compound, symmetry, case, theory, remark, top optical phonon [cm-1], experiment
orthorhombic MgZnLa2Sn2, "Immm, no. 71", -, PBEsol, without LO-TO splitting, 245, -
triclinic C20H14F4O4, "P-1, no. 2", -, r2SCAN+D3(BJ), without LO-TO splitting, 3242, -
tetragonal Pt4Cu3Sn, "I4/mmm, no. 139", -, MACE-MPA-0 (machine-learned potential), without LO-TO splitting, 205, -
tetragonal Zr4ZnCd, "P4/nmm, no. 129", -, PET-MAD-S 1.6 (machine-learned potential), without LO-TO splitting, 183, -
tetragonal LaRuC2, "P41, no. 76", -, PET-OMAD-S (machine-learned potential), without LO-TO splitting, 1239, -
TiAu4, Pnma, -, PBEsol, without LO-TO splitting, 218, -
rhombohedral Ta7Cu6, "R-3m, no. 166", -, ADP (force field), without LO-TO splitting, 295, -
rutile MgF2, P42/mnm, "-3% biaxial strain in the (001) plane, other dimensions held", r2SCAN, without LO-TO splitting, 584, unstrained MgF2 (P42/mnm): highest zone-centre phonon 515 cm⁻¹ (polarized Raman scattering at room temperature)
orthorhombic Ni3Au2AgBi2, "Amm2, no. 38", -, PET-OMat-S (machine-learned potential), without LO-TO splitting, 198, -
orthorhombic Ni3Mn3Ga2, "Pmmm, no. 47", -, r2SCAN, not the ground state; doubtful; without LO-TO splitting, 291, -
trigonal Cd5HgS4Se2, "P3m1, no. 156", -, Stillinger-Weber (force field), without LO-TO splitting, 374, -
monoclinic C8H18N2O4, "C2/m, no. 12", -, HSE06+D3(BJ), without LO-TO splitting, 3170, -